With r²SCAN, harmonic, we obtain for Mo₃C₂H (space group P6₃/mmc) a lowest optical phonon at Γ (negative if imaginary) by r2SCAN of 94 cm⁻¹, a highest phonon at Γ without the LO shift by r2SCAN of 1000 cm⁻¹, a lowest phonon among the waves that double the cell (negative if imaginary) by r2SCAN of 52 cm⁻¹, a most imaginary phonon (negative, or 0 if there is none) by r2SCAN of 0 cm⁻¹, a top of the phonon spectrum by r2SCAN of 1029 cm⁻¹ and a mean phonon frequency by r2SCAN of 472 cm⁻¹. Calculations on PdTi₂BaAs₄ (space group Pbcm) with DFT-r2SCAN yield a volume of 21.0 Å³ per atom. With r²SCAN+U, we obtain for CuSiO3 (space group Pbcm) a shear modulus of 52 GPa and a Young's modulus of 115 GPa. Calculations on W₃NbO₈ (space group Pmmm) with DFT-PBEsol yield a computed band gap of 0.00 eV. Calculations on Pd₄NdH₄ (space group I4/m) with r²SCAN+rVV10 (remark: 4f moments left out) yield a net magnetic moment of 0.00 μB per atom. Calculations on Nb₂Te₅ (space group Cmcm) with r²SCAN+rVV10 yield a density of 6.81 g/cm³, an energy above competing phases of 174 meV/atom, a cohesive energy of 4.04 eV/atom and a states at Fermi level of 0.53 per eV per atom. With DFT-r2SCAN, we obtain for PrZn3WN5 (space group Pna21) a density of 7.18 g/cm³ and an energy above competing phases of 65 meV/atom. Calculations on WGdC₂ (space group Pnma) with DFT-r2SCAN yield a volume of 13.3 Å³ per atom. With a test of r²SCAN+rVV10's magnetic order (no splitting calculated), we obtain for TlCs₄Cl₆ (space group P4/mnc) (remark: not an altermagnet) a mean altermagnetic splitting in HSE06 of 0.000 eV. With DFT-r2SCAN, we obtain for FeCoLi₄S₄ (space group Cm) a formation energy of -1.06 eV per atom. Calculations on Ni₂Mo₃Si₃ (space group Cmcm) with DFT-r2SCAN yield a formation energy of -0.40 eV per atom. Calculations on SnGaTi (space group I4/mmm) with DFT-r2SCAN yield a formation energy of -0.24 eV per atom. With DFT-r2SCAN, we obtain for AlRuVTi (space group F4̄3m) a volume of 14.5 Å³ per atom. Calculations on Co3In2P4 (space group P21/m) with r²SCAN+rVV10 yield a volume of 15.6 Å³ per atom. Calculations on Al₂ZnMn₂Mo₂B₂ (space group Cmmm) with DFT-r2SCAN yield a shear modulus of 105 GPa and a Young's modulus of 255 GPa. Calculations on BaZr(BO3)2 (space group R-3c) with DFT-HSE06 yield a computed band gap of 6.04 eV. With PBEsol+DMFT at 600 K with a fixed double counting, we obtain for HfTi2Cr3Ge3 (space group Amm2) (double counting: fixed, bands: pbesol, kelvin: 600) a magnetic ions' share of the states at the poorer edge of the gap by DMFT, taken as 0 if there is no gap or a wide band sets it of 0.00 %. With r²SCAN+U, we obtain for IrMn₂O₆ (space group P2₁/c) a formation energy of -1.56 eV per atom. Calculations on Sn₂TiO₄ (space group C2/m) with r²SCAN+rVV10 yield a volume of 15.3 Å³ per atom. With diffusion Monte Carlo on cohesion (with LDA's fixed nodes), we obtain for sulfur difluoride (space group P4₂/mnm) a cohesive energy by diffusion Monte Carlo of 1.96 eV per atom. With r²SCAN+U, we obtain for AlGeTaO₆ (space group P3̄1c) a net magnetic moment of 0.00 μB per atom. Calculations on Co₂CaP₂ (space group P3̄m1) with DFT-r2SCAN yield a net magnetic moment of 0.00 μB per atom. With DFT-r2SCAN, we obtain for RuCa₃ (space group R3̄m) (remark: the magnetic order is undecided) a net magnetic moment of 0.05 μB per atom. With DFT-r2SCAN, we obtain for MgNiPd2 (space group P4/mmm) a formation energy of -0.35 eV per atom. Calculations on CsFe2P4 (space group Fddd) (double counting: fixed, bands: pbesol, kelvin: 600) with PBEsol+DMFT at 600 K with a fixed double counting yield a magnetic ions' share of the states at the poorer edge of the gap by DMFT, taken as 0 if there is no gap or a wide band sets it of 0.00 %. With r²SCAN+rVV10, we obtain for Cu₆Y₅LuGe₆ (space group P3m1) (spin polarisation off) a volume of 18.6 Å³ per atom. Calculations on Pd₁₁Ni₃Sb₂ (001) (space group C2/m) with DFT-r2SCAN yield a surface energy of 1.27 J/m². With r²SCAN+U, we obtain for AlCoBO₄ (space group Pnma) a bulk modulus of 194 GPa. With DFT-r2SCAN, we obtain for TiBa₄As₄ (space group P4̄3n) (gap: HSE06, wavelength: 589, thickness: 500) a computed Kane energy of the transition across the least direct gap of 0.50 eV. Experiment gives Cr2N (P-31m) a bulk modulus of 275 GPa (powder, synchrotron X-ray diffraction in a diamond anvil cell). Calculations on beta-Cr2N (space group P-31m) with DFT-PBEsol yield a bulk modulus of 316 GPa. With DFT-r2SCAN, we obtain for WBa₂PN₅ (space group Pmc2₁) a formation energy of -0.96 eV per atom. With DFT-r2SCAN, we obtain for Mg2Al4Se7S (space group R3m) a mass that the first step gives off as Se of 32.0 %.